Calculated properties

At the DFT (PBEsol) level, ordered Zr0.5Ti0.5O2 (space group Cmmm) shows a volume per atom of 11.5 A^3/atom.
According to PET-OMat-S (machine-learned potential), eskolaite (Cr2O3) (-0.5% biaxial strain in the (11-20) plane) has a volume per atom of 10.2 A^3/atom. Experiment gives unstrained Cr2O3 (R-3c) a volume of 9.62 Å³/atom (diffraction).
According to PET-OMAD-S+D3(BJ) (machine-learned potential), SiO2 (space group P6222) has a lowest zone-centre optic mode frequency (negative when imaginary) of -70.44 cm-1.
At the DFT (PBE) level, HfWC2 (space group R-3m) (-1.2% biaxial strain in the (11-20) plane) shows a density of states N(E) averaged over approximately E_F ± 0.2 eV of 0.280 states/eV per atom, a mean magnitude of the group velocity on the Fermi surface of 6.132 10⁵ m/s, a ΔE vs. the undeformed cell of 6.761 meV atom⁻¹ and a half-trace of the in-plane stress tensor (compression negative) of -8.093 GPa.
According to MACE-MPA-0 (machine-learned potential), ordered ZnSe0.5S0.5 (space group P6_3mc) (P3m1 order with 50% unlike pairs) has a volume per atom of 22.0 A^3/atom.
At the DFT (PBE) level, CaZnF2I2 (space group R-3m) shows a volume per atom of 34.8 A^3/atom.
According to LDA+U, cubic perovskite RbZnF3 has a lowest zone-centre optic mode frequency (negative when imaginary) of 135.6 cm-1, a mean electronic dielectric constant ε_∞ of 2.541, a directionally averaged long-wavelength refractive index of 1.594 and a Δn (n_e − n_o) of 0.000. In experiments on it, the refractive index is 1.508 (powder, at 589 nm, grain immersion).
At the PET-OMat-S (machine-learned potential) level, a 2D sheet of ordered InTe0.5Se0.5 (-1% biaxial strain in its plane) shows a ΔE vs. the undeformed cell of 1.452 meV atom⁻¹ and a mean in-plane 2D stress (positive = tensile) of -0.599 N/m.
At the MACE-MPA-0 (machine-learned potential) level, LaRu3Si2 (space group P6/mmm) (+3% uniaxial strain along [0001], other dimensions held) shows a lowest zone-centre optic mode frequency (negative when imaginary) of 53.88 cm-1.
According to DFT (PBEsol), Au (space group Fm-3m) (at 8 GPa) has a cell length a of 4.025 angstrom, a mass density of 20.06 g cm⁻³, a mean nearest-neighbour distance of 2.846 angstrom, a shortest bond length from Au to its first coordination sphere of 2.846 angstrom, a longest Au bond length in the first coordination shell of 2.846 angstrom and a volume change of -4.000 %. When Au (fc cubic, Fm-3m) at ambient pressure is measured, the density is 19.3 g/cm³ (293 K). When Au (fcc, Fm-3m) at ambient pressure is measured, a = 4.08 Å.
At the B3LYP level, ordered Mg0.5Zn0.5Te (space group P-4m2) (on the lattice of CdZnTe2) shows a computed E_g of 2.83 eV.
According to DFT-LDA, MnSe (space group Pmc2_1) (-2% uniaxial strain along [100]) has a cell length a of 3.868 angstrom, a unit cell dimension b of 6.661 angstrom, a cell length c of 6.646 angstrom, a mass density of 5.194 g cm⁻³, a mean nearest-neighbour distance of 2.395 angstrom and a shortest bond length from Se to its first coordination sphere of 2.395 angstrom. When unstrained MnSe (Fm-3m) is measured, the density is 5.45 g/cm³.
According to revPBE, YScO3 (space group P6_3/mmc) (+1.2% biaxial strain in the (10-10) plane) has a computed E_g of 3.29 eV. Experiment gives YScO3 (phase not stated) a band gap of 5.8 eV (film, co-sputtered on Ge).
At the DFT (PBEsol) level, NbMoN2 (space group P-3m1) shows a density of states N(E) averaged over approximately E_F ± 0.2 eV of 0.387 states/eV per atom and a mean magnitude of the group velocity on the Fermi surface of 6.086 10⁵ m/s.
According to PET-OMat-S+D3(BJ) (machine-learned potential), InAlSn2O6 (space group R3) has a volume per atom of 12.5 A^3/atom.
At the DFT (PBEsol) level, MgZnSc4O8 (space group F-43m) (+2.4% uniaxial strain along [001]) shows a volume per atom of 11.9 A^3/atom.
At the r2SCAN meta-GGA level, AuBiS2 (space group P3m1) shows a density of states N(E) averaged over approximately E_F ± 0.2 eV of 0.245 states/eV per atom and a mean magnitude of the group velocity on the Fermi surface of 5.253 10⁵ m/s.
According to MACE-MPA-0 (machine-learned potential), RuRhAl (space group P3m1) has a lowest zone-centre optic mode frequency (negative when imaginary) of 104.5 cm-1.
According to r2SCAN meta-GGA, Cd3ZnS3Se (space group Ima2) has a ΔE vs. R3m order of 1.019 meV atom⁻¹.
According to r2SCAN+rVV10, alpha-TiNBr (+1.5% biaxial strain in the (001) plane) (remark: doubtful) has an average electron effective mass of 0.36 m_e.
According to DFT (PBE), Rb2PtF6 (space group P-3m1) (+1.5% shear strain between [11-20] and [1-100]) (remark: without LO-TO splitting) has a highest-frequency Γ mode without LO–TO splitting of 550 cm-1.
According to DFT (PBEsol), rutile SnO2 (space group P4_2/mnm) (+2.4% biaxial strain in the (110) plane) has a ΔE vs. the undeformed cell of 20.71 meV atom⁻¹ and a half-trace of the in-plane stress tensor (compression negative) of 10.78 GPa.
At the PET-OMat-S (machine-learned potential) level, GeTaCSn (space group Pmm2) (remark: doubtful: it relaxed to a cell whose proportions differ from the given one's by over 8%) shows an E_f of 0.52 eV/atom.
At the revPBE level, InGa5P5As (space group P3m1) (+2% uniaxial strain along [0001]) shows a volume per atom of 23.3 A^3/atom.